Calculated properties

r²SCAN run on NbFeRuZn (I-4m2) finished: atomic volume = 14.2 Å³/atom
r2SCAN+rVV10 run on defect chalcopyrite ZnIn2Se4 finished: atomic volume = 26.8 Å³/atom [experiment: volume = 26.60 Å³/atom (diffraction)]